NaLiTa$_{2}$O$_{6}$ (R3) was studied in SevenNet-l3i5 (machine-learned potential), where its modulus of rigidity (Hill average) equals 65.09 GPa, its Young's modulus E in the Hill approximation equals 161.6 GPa, its elastic modulus C$_{11}$ equals 194.2 GPa, its elastic modulus C$_{12}$ equals 45.74 GPa, its elastic modulus C$_{13}$ equals 63.35 GPa and its elastic modulus C$_{33}$ equals 204.0 GPa.
NbFeCoSi (F$\bar{4}$3m) (+3% uniaxial strain along [110], other dimensions held) was studied in DFT-PBE, where its average DOS within approximately ±0.2 eV of the Fermi level equals 0.296 states/eV per atom, its mean Fermi velocity ⟨v$_{F}$⟩ equals 2.657 10⁵ m/s, its spin polarisation in the vicinity of the Fermi level equals 90.76 % and its largest local magnetic moment (spin contribution) equals 1.067 μ_B.
Within HSE06@PBE, PbAl$_{2}$ZrO$_{6}$ (P4/mmm) is found to have a theoretical direct gap E$_{g}$,dir of 4.079 eV.
PdNiGeSi (Pm) was studied in DFT (LDA) (remark: doubtful: it includes the strain energy of another functional's geometry), where its formation enthalpy equals -0.50 eV/atom.
ZrSSe (P3m1) was studied in DFT-HSE06, where its theoretical band gap equals 1.09 eV. Experiment gives ZrSSe (alloy, P-3m1) a band gap of 1.32 eV (optical absorption).
W$_{3}$VS$_{7}$Se (P3m1) (+2.4% biaxial strain in the (0001) plane) was studied in PBE+D3(BJ), where its average DOS within approximately ±0.4 eV of the Fermi level equals 0.172 states/eV per atom, its spin polarisation in the vicinity of the Fermi level equals -27.51 %, its largest local magnetic moment (spin contribution) equals 0.705 μ_B, its energy difference ΔE with respect to the unstrained lattice equals 16.34 meV per atom and its average in-plane normal stress (+ tensile, − compressive) equals 6.140 GPa.
AlB3As4 (P-43m) (-4.5% biaxial strain in the (001) plane) was studied in RPBE+D3, where its orientationally averaged effective hole mass (harmonic average) equals 0.236 m₀, its energy difference ΔE with respect to the unstrained lattice equals 48.32 meV per atom and its average in-plane normal stress (+ tensile, − compressive) equals -11.26 GPa.
Within HSE06@PBE, Ge3Si3N8 (Cc) (-1.5% biaxial strain in the (100) plane, other dimensions held) is found to have a theoretical band gap of 5.17 eV.
PbSi5C5Sn (P3m1) (at 1 GPa) was studied in rev-vdW-DF2, where its mean atomic volume equals 13.5 Å3/atom.
Within DFT-HSE06, bismuth oxyselenide (I4/mmm) (+1.5% shear strain between [100] and [001]) is found to have a theoretical direct gap E$_{g}$,dir of 2.005 eV.
rock-salt NaF (Fm-3m) (at 4 GPa) was studied in PBE+D3, where its theoretical direct gap E$_{g}$,dir equals 7.049 eV. Experimentally, NaF (Fm-3m) at ambient pressure has a band gap of 11.9 eV.
Within r²SCAN0, TiSi$_{3}$O$_{8}$ (P2/m) is found to have a theoretical direct gap E$_{g}$,dir of 3.869 eV.
YScGa$_{2}$N$_{4}$ (Cm) was studied in DFT-HSE06, where its theoretical band gap equals 2.31 eV.
silicon carbide (Pmm2) (-1.2% biaxial strain in the (010) plane) was studied in GFN1-xTB (tight binding), where its mean atomic volume equals 11.2 Å3/atom. As measured, unstrained SiC (R3m) has a volume of 10.33 Å³/atom (diffraction).
paraelectric hexagonal YMnO3 (P63/mmc) (spins alternating (0001) planes) was studied in DFT-PBEsol, where its net magnetic moment μ equals 0.00 μB per atom. In experiments on YMnO3 (hexagonal, P63cm), the saturation moment per atom is 0.04 μB (in a saturating field, average per Mn over oxygen-deficient strained film on Al2O3 with coexisting ferromagnetic and antiferromagnetic regions, SQUID magnetometry).
TaCoAl (Cmmm) (at 1.5 GPa) was studied in EAM (force field) (remark: doubtful: it relaxed to a cell whose proportions differ from the given one's by over 8%), where its mean atomic volume equals 14.6 Å3/atom.